DFT results

trigonal Y2CN2O2 (#164) by DFT-r2SCAN (remark: without LO-TO splitting) -> ω_max(Γ) 2136 cm⁻¹
RbCdBiI6 (P312) by DFT-PBEsol (remark: without LO-TO splitting) -> ω_max(Γ) 131 cm⁻¹
ZnHfN2 (R-3m) by DFT-PBEsol (remark: without LO-TO splitting) -> ω_max(Γ) 812 cm⁻¹
tetragonal Ba3ZnN2O (#123) by DFT-r2SCAN (remark: without LO-TO splitting) -> ω_max(Γ) 650 cm⁻¹
rhombohedral LaLuP2 (#166) by PET-OMAD-S (machine-learned potential) (remark: without LO-TO splitting) -> ω_max(Γ) 262 cm⁻¹
monoclinic InGaAl2P4 (#8), biaxial ε∥ = -3%, (001) plane by DFT-r2SCAN (remark: without LO-TO splitting) -> ω_max(Γ) 468 cm⁻¹
LaPtI (P-3m1), +2.25% biaxial strain in the (0001) plane by r2SCAN+D3(BJ) (remark: without LO-TO splitting) -> ω_max(Γ) 164 cm⁻¹
ThCr2Si2-type LaNi2As2, +1.5% biaxial strain parallel to (001), zero out-of-plane strain by DFT-PBEsol (remark: without LO-TO splitting) -> ω_max(Γ) 233 cm⁻¹
ZrNb5 (Cmmm), at 7.5 GPa by DFT-PBEsol (remark: without LO-TO splitting) -> ω_max(Γ) 225 cm⁻¹
fluorite CaF2, strained +3.38% in shear between [110] and [001] by DFT-HSE06 (remark: without LO-TO splitting) -> ω_max(Γ) 322 cm⁻¹; vs measured: unstrained CaF2 (fluorite, Fm-3m): highest zone-centre phonon = 320 cm⁻¹ (Raman spectroscopy)
cubic Ba2AuBi (#225) by DFT-r2SCAN (remark: without LO-TO splitting) -> ω_max(Γ) 84 cm⁻¹
monoclinic Cs3RbLi2P2 (#6) by DFT-HSE06 (remark: without LO-TO splitting) -> ω_max(Γ) 502 cm⁻¹
orthorhombic Ta4C3Si (#25) by SevenNet-l3i5 (machine-learned potential) (remark: doubtful: it relaxed to a cell whose proportions differ from the given one's by over 8%; without LO-TO splitting) -> ω_max(Γ) 595 cm⁻¹
ReB2-type RuB2 by DFT-PBEsol (remark: without LO-TO splitting) -> ω_max(Γ) 696 cm⁻¹
monoclinic NaNO2 (#5) by DFT-PBEsol (remark: without LO-TO splitting) -> ω_max(Γ) 1340 cm⁻¹; vs measured: NaNO2 (ferroelectric, Imm2): highest zone-centre phonon = 1320 cm⁻¹ (298 K, nu1 internal mode, A1; only TO frequencies listed)
orthorhombic In2AlBAs4 (#38), under 4 GPa pressure by DFT-r2SCAN (remark: without LO-TO splitting) -> ω_max(Γ) 555 cm⁻¹
Ca3La4O9 (R32) by MACE-MPA-0 (machine-learned potential) (remark: without LO-TO splitting) -> ω_max(Γ) 568 cm⁻¹
hexagonal NaAlSbH (#186) by DFT-HSE06 (remark: without LO-TO splitting) -> ω_max(Γ) 1674 cm⁻¹
rhombohedral Sn2AsS (#166), [11-20] axis strained uniaxially by -1.2% by PET-OMat-S (machine-learned potential) (remark: without LO-TO splitting) -> ω_max(Γ) 158 cm⁻¹
CsBaBr3 (Pnma), on the lattice of CsPbBr3 by PET-OMat-S (machine-learned potential) (remark: without LO-TO splitting) -> ω_max(Γ) 156 cm⁻¹
Li3H3P2 (Pm) by N12 (remark: without LO-TO splitting) -> ω_max(Γ) 2353 cm⁻¹
tetragonal YCu2Si2 (#139) by DFT-r2SCAN (remark: without LO-TO splitting) -> ω_max(Γ) 450 cm⁻¹
tetragonal RuCoGa2 (#123) by DFT-HSE06 (remark: without LO-TO splitting) -> ω_max(Γ) 289 cm⁻¹
tetragonal CrO (#131) by DFT-HSE06 (remark: not the ground state; doubtful; without LO-TO splitting) -> ω_max(Γ) 662 cm⁻¹
monoclinic PbGe2Br6 (#12) by PET-MAD-S 1.6 (machine-learned potential) (remark: without LO-TO splitting) -> ω_max(Γ) 227 cm⁻¹
GeBi2S2Te2 (R3m) by optB88-vdW (remark: without LO-TO splitting) -> ω_max(Γ) 232 cm⁻¹
rhombohedral CaI2 (#166) by rev-vdW-DF2 (remark: without LO-TO splitting) -> ω_max(Γ) 203 cm⁻¹
Hf2CrN3 (Immm), -1.5% biaxial strain in the (001) plane by DFT-r2SCAN (remark: without LO-TO splitting) -> ω_max(Γ) 667 cm⁻¹
NiPtAl2 (P4/mmm), +1.6% uniaxial strain along [001], other dimensions held by rVV10 (remark: without LO-TO splitting) -> ω_max(Γ) 313 cm⁻¹
trigonal CaBiAsO6 (#149) by DFT-r2SCAN (remark: without LO-TO splitting) -> ω_max(Γ) 663 cm⁻¹
tetragonal Ge2N2S (#139) by DFT-r2SCAN (remark: doubtful; without LO-TO splitting) -> ω_max(Γ) 686 cm⁻¹
cubic MnCo2Pb (#225) by DFT-HSE06 (remark: doubtful; without LO-TO splitting) -> ω_max(Γ) 191 cm⁻¹